{"compound": "indium gallium oxide InGaO3", "space_group": "Cm, #8", "system": "+3% uniaxial strain along [001]", "method": "GGA-PBEsol", "average electron effective mass [mₑ]": 0.18}
{"compound": "Ni2GeSi", "space_group": "Pmn2_1, #31", "method": "optB88-vdW", "electronic DOS in a window of about ±0.2 eV centered on the Fermi energy [states/eV per atom]": 0.308}
{"compound": "calcium vanadium lead oxide CaVPbO5", "space_group": "C2/m, #12", "method": "r²SCAN", "magnetic moment [μ_B/atom]": 0.0}
{"compound": "wurtzite boron nitride", "system": "+3% uniaxial strain along [0001]", "method": "r²SCAN", "ε(0)": 7, "lab value": "unstrained BN (cubic): static permittivity 7.1 (polycrystal, 298 K, hot-pressed compact of crystallites, infrared reflectivity oscillator analysis)"}
{"compound": "tantalum niobium nitride TaNb2N3", "space_group": "Pmn2_1, #31", "system": "-1.6% biaxial strain in the (001) plane", "method": "GGA-PBE", "calculated E_gap [eV]": 0.0}
{"compound": "GaS", "system": "sheet", "method": "HSE06@PBE", "calculated E_gap [eV]": 3.3}
{"compound": "Mg2ZrSiO6", "space_group": "R3, #146", "system": "on the lattice of Mg2GeSiO6", "method": "GGA-PBE", "calculated E_gap [eV]": 5.0}
{"compound": "W2MoS4Se2", "system": "sheet, +4% biaxial strain in its plane", "method": "RPBE", "remark": "doubtful", "ionization potential [eV]": 5.6}
{"compound": "carbon dioxide", "space_group": "C2/c, #15", "method": "r²SCAN", "cell volume per atom [Å³/atom]": 7, "lab value": "CO2 (Pa-3): volume 14.82 Å³/atom (150 K, diffraction)"}
{"compound": "Pb3GeSn2", "space_group": "P3m1, #156", "method": "GGA-PBE", "ρ [g cm⁻³]": 6.835, "mean NN distance [angstrom]": 2.845, "length of lattice vector a [angstrom]": 4.728, "unit-cell parameter c [angstrom]": 11.69, "Pb-site bond length averaged over the 4 nearest neighbours [angstrom]": 2.922}
{"compound": "tungsten molybdenum oxide WMoO4", "system": "isolated sheet", "method": "GGA-PBE", "ionization potential [eV]": 6.5}
{"compound": "HfZr2TiO8", "space_group": "C222", "system": "+3.6% biaxial strain in the (001) plane", "method": "r²SCAN", "calculated E_gap [eV]": 3.5}
{"compound": "Ba3Sr3Ge2S2", "space_group": "P-4m2", "method": "PET-OMat-S (machine-learned potential)", "lowest zone-centre optic mode frequency (negative when imaginary) [cm-1]": -49.83}
{"compound": "B2PN", "system": "isolated sheet", "method": "GGA-PBE", "calculated E_gap [eV]": 1.7}
{"compound": "Fe-Co-Ni compound Fe2CoNi", "space_group": "P4/mmm, #123", "system": "-2.25% biaxial strain in the (001) plane, other dimensions held", "method": "DFT-LDA", "magnetic moment [μ_B/atom]": 1.9}
{"compound": "SnSiO4", "space_group": "Cmmm, #65", "method": "GGA-PBEsol", "isotropic shear modulus μ (Hill approximation) [GPa]": 128.6, "polycrystalline Young's modulus (Hill) [GPa]": 327.5, "Poisson's ratio νH in the Hill approximation": 0.274, "polycrystalline P-wave velocity [km s⁻¹]": 8.393, "polycrystalline shear wave velocity [km s⁻¹]": 4.683}
{"compound": "TaVO5", "space_group": "I4mm", "method": "SevenNet-l3i5 (machine-learned potential)", "cell volume per atom [Å³/atom]": 18, "lab value": "TaVO5 (Pnma): volume 16.19 Å³/atom (diffraction)"}
{"compound": "alpha-quartz silicon(IV) oxide", "system": "+1.2% biaxial strain in the (0001) plane", "method": "PBEsol+D3(BJ)", "calculated E_gap [eV]": 5.8, "lab value": "unstrained SiO2 (α-quartz, P3121): band gap 8.9 eV"}
{"compound": "NaCs3H4", "space_group": "Pmmm", "method": "PET-OMat-S (machine-learned potential)", "formation energy [eV per atom]": -0.1}
{"compound": "ZrTiO4", "space_group": "Cmmm", "system": "+0.8% biaxial strain in the (100) plane", "method": "GGA-PBE", "lowest zone-centre optic mode frequency (negative when imaginary) [cm-1]": -240.1, "⟨ε∞⟩": 6.471, "orientationally averaged refractive index in the long-wavelength limit": 2.544, "lab value": "ZrTiO4 (Pbcn): refractive index 2.2 (film, at 500 nm)"}
{"compound": "beta-magnesium dihydride", "space_group": "Pa-3, #205", "method": "r²SCAN", "cell volume per atom [Å³/atom]": 9, "lab value": "MgH2 (P42/mnm): volume 10.27 Å³/atom (diffraction)"}
{"compound": "NbWS2Se2", "space_group": "P-6m2, #187", "system": "on the lattice of ReWS2Se2", "method": "PBE+D3(BJ)", "mean NN distance [angstrom]": 2.485, "Nb-site bond length averaged over the 6 nearest neighbours [angstrom]": 2.563}
{"compound": "tungsten molybdenum nitride WMo2N3", "space_group": "P6_3/mmc, #194", "system": "at 7.5 GPa", "method": "GGA-PBE", "electronic DOS in a window of about ±0.4 eV centered on the Fermi energy [states/eV per atom]": 0.458}
{"compound": "tantalum tungsten molybdenum selenide TaWMo2Se8", "space_group": "Pmm2, #25", "system": "+2.4% biaxial strain in the (010) plane, other dimensions held", "method": "PBE+D3(BJ)", "elastic strain energy [meV per atom]": 15.06, "average of the two in-plane principal stresses (tension taken as positive) [GPa]": 4.851}